{"compound": "tetragonal zircon BiVO4", "method": "PBE0", "bulk modulus B_0 [GPa]": 123, "observed": "BiVO4 (C2/c): bulk modulus = 150 GPa"}
{"compound": "alpha-NiS", "space_group": "P63/mmc", "method": "r2SCAN+D4", "bulk modulus B_0 [GPa]": 118, "observed": "bulk modulus = 156 GPa (NiAs type, isothermal, powder XRD)"}
{"compound": "NaNO2", "space_group": "Imm2", "system": "on the r2SCAN structure", "method": "RPA", "remark": "Reuss's bound; only a stand-in for this quantity", "bulk modulus B_0 [GPa]": 29, "observed": "bulk modulus = 21.9 GPa (single crystal, diamond-anvil single-crystal XRD)"}
{"compound": "Mn3O4", "space_group": "I41/amd", "method": "optB86b-vdW, under hydrostatic pressure", "bulk modulus B_0 [GPa]": 127, "observed": "bulk modulus = 132.6 GPa (synchrotron X-ray diffraction to 7.2 GPa)"}
{"compound": "CsCl-type TiNi", "system": "geometry: r2SCAN", "method": "RPA", "bulk modulus B_0 [GPa]": 161, "observed": "bulk modulus = 140 GPa (B2)"}
{"compound": "crednerite CuMnO2", "method": "r2SCAN0", "bulk modulus B_0 [GPa]": 138, "observed": "bulk modulus = 116 GPa (monoclinic distorted delafossite, powder, synchrotron XRD in diamond anvil cell)"}
{"compound": "Nb4AlC3 MAX phase", "method": "revTPSS", "bulk modulus B_0 [GPa]": 227}
{"compound": "hcp Lu", "method": "vdW-DF-cx", "bulk modulus B_0 [GPa]": 50, "observed": "bulk modulus = 48 GPa (293 K, adiabatic)"}
{"compound": "TmPO4", "space_group": "I41/amd", "method": "vdW-DF3-opt2", "bulk modulus B_0 [GPa]": 160, "observed": "bulk modulus = 144 GPa (zircon, 300 K, high-pressure XRD)"}
{"compound": "half-Heusler TiCoSb", "method": "DFT-PBEsol", "bulk modulus B_0 [GPa]": 157}
{"compound": "chalcopyrite ZnSnAs2", "method": "HSEsol", "bulk modulus B_0 [GPa]": 66}
{"compound": "rocksalt MgS", "space_group": "Fm-3m", "method": "SCAN", "bulk modulus B_0 [GPa]": 81, "observed": "bulk modulus = 78.9 GPa"}